At the PBE+D3(BJ) level, mercuric oxide (HgO) (P3_221, trigonal) (remark: without LO-TO splitting) shows a maximum zone-center phonon frequency (no LO-TO splitting) of 552 cm^-1.

At the PBE level, GeSnO3 (Pm-3m) (remark: without LO-TO splitting) shows a maximum zone-center phonon frequency (no LO-TO splitting) of 688 cm^-1.

According to PBEsol, Au2 Cl1 I1 (P3m1, trigonal) (remark: doubtful; without LO-TO splitting) has a maximum zone-center phonon frequency (no LO-TO splitting) of 212 cm^-1.

At the PBEsol level, ZrHfCN (P4/mmm) (remark: without LO-TO splitting) shows a maximum zone-center phonon frequency (no LO-TO splitting) of 550 cm^-1.

According to PBE, rock salt scandium arsenide (Fm-3m, cubic) (remark: without LO-TO splitting) has a maximum zone-center phonon frequency (no LO-TO splitting) of 233 cm^-1.

At the GFN1-xTB (tight binding) level, Ge7 Pb1 (P3m1, trigonal) (remark: without LO-TO splitting) shows a maximum zone-center phonon frequency (no LO-TO splitting) of 224 cm^-1.

At the PET-OMAD-S (machine-learned potential) level, Cd1 Se1 Te1 Zn1 (P3m1, trigonal) (remark: without LO-TO splitting) shows a maximum zone-center phonon frequency (no LO-TO splitting) of 183 cm^-1.

According to PET-OMAD-S (machine-learned potential), In1 N5 Sc4 (R-3m, rhombohedral) (remark: without LO-TO splitting) has a maximum zone-center phonon frequency (no LO-TO splitting) of 640 cm^-1.

At the vdW-DF-cx level, Si5 Sn1 (Imm2, orthorhombic) (-3% equibiaxial strain in (001)) (remark: without LO-TO splitting) shows a maximum zone-center phonon frequency (no LO-TO splitting) of 515 cm^-1.

According to PBEsol, CsCl-type potassium iodide (remark: without LO-TO splitting) has a maximum zone-center phonon frequency (no LO-TO splitting) of 75 cm^-1. Experiment gives KI (Fm-3m) a highest zone-centre phonon of 101 cm⁻¹ (film, far-infrared transmission).

According to RPBE, CuPt-ordered InGaP2 (R3m) (remark: without LO-TO splitting) has a maximum zone-center phonon frequency (no LO-TO splitting) of 334 cm^-1. As measured, InGaP2 (alloy, F-43m) has a highest zone-centre phonon of 372 cm⁻¹ (infrared transmission).

At the r²SCAN level, α-hafnium (-1.5% equibiaxial strain in (10-10)) (remark: without LO-TO splitting) shows a maximum zone-center phonon frequency (no LO-TO splitting) of 110 cm^-1.

At the MACE-MPA-0 (machine-learned potential) level, C2 Ge1 O6 (C222, orthorhombic) (remark: without LO-TO splitting) shows a maximum zone-center phonon frequency (no LO-TO splitting) of 1123 cm^-1.

According to MACE-MPA-0+D3(BJ) (machine-learned potential), Ga2Al2PSb3 (Pm) (+2.25% biaxial strain in the (001) plane) (remark: without LO-TO splitting) has a maximum zone-center phonon frequency (no LO-TO splitting) of 388 cm^-1.

At the PET-OMat-S (machine-learned potential) level, Cu5 Pd4 Sn3 (P3m1, trigonal) (remark: without LO-TO splitting) shows a maximum zone-center phonon frequency (no LO-TO splitting) of 179 cm^-1.

According to SevenNet-0 (machine-learned potential), Ba3NbTi2O9 (P4/mmm) (remark: without LO-TO splitting) has a maximum zone-center phonon frequency (no LO-TO splitting) of 482 cm^-1.

At the PBE+D3(BJ) level, Ga2TeSe (P-6m2) (+2.4% biaxial strain in the (0001) plane) (remark: without LO-TO splitting) shows a maximum zone-center phonon frequency (no LO-TO splitting) of 284 cm^-1.

According to GFN1-xTB (tight binding), InGaAlAs3 (P3m1) (remark: without LO-TO splitting) has a maximum zone-center phonon frequency (no LO-TO splitting) of 326 cm^-1.

At the PET-OMat-S (machine-learned potential) level, Ag1 Al1 Co1 Ti1 (Pmmm, orthorhombic) (remark: without LO-TO splitting) shows a maximum zone-center phonon frequency (no LO-TO splitting) of 337 cm^-1.

According to PET-OMat-S (machine-learned potential), hcp nickel (P6_3/mmc, hexagonal) (-1.5% equibiaxial strain in (0001)) (remark: without LO-TO splitting) has a maximum zone-center phonon frequency (no LO-TO splitting) of 292 cm^-1.

At the PET-MAD-S 1.6 (machine-learned potential) level, Ga8 Na1 Zn1 (C2/m, monoclinic) (remark: without LO-TO splitting) shows a maximum zone-center phonon frequency (no LO-TO splitting) of 246 cm^-1.

At the MACE-MPA-0 (machine-learned potential) level, β-lithium nitride (remark: without LO-TO splitting) shows a maximum zone-center phonon frequency (no LO-TO splitting) of 596 cm^-1.

According to PET-OMat-S (machine-learned potential), Ge2 Pd3 Pt2 Sn3 (P3m1, trigonal) (remark: without LO-TO splitting) has a maximum zone-center phonon frequency (no LO-TO splitting) of 194 cm^-1.

At the r²SCAN level, M'-yttrium tantalate (remark: without LO-TO splitting) shows a maximum zone-center phonon frequency (no LO-TO splitting) of 815 cm^-1. Experiment gives it a highest zone-centre phonon of 818 cm⁻¹ (M' (modified monoclinic), powder, Raman-active modes only, Raman spectroscopy).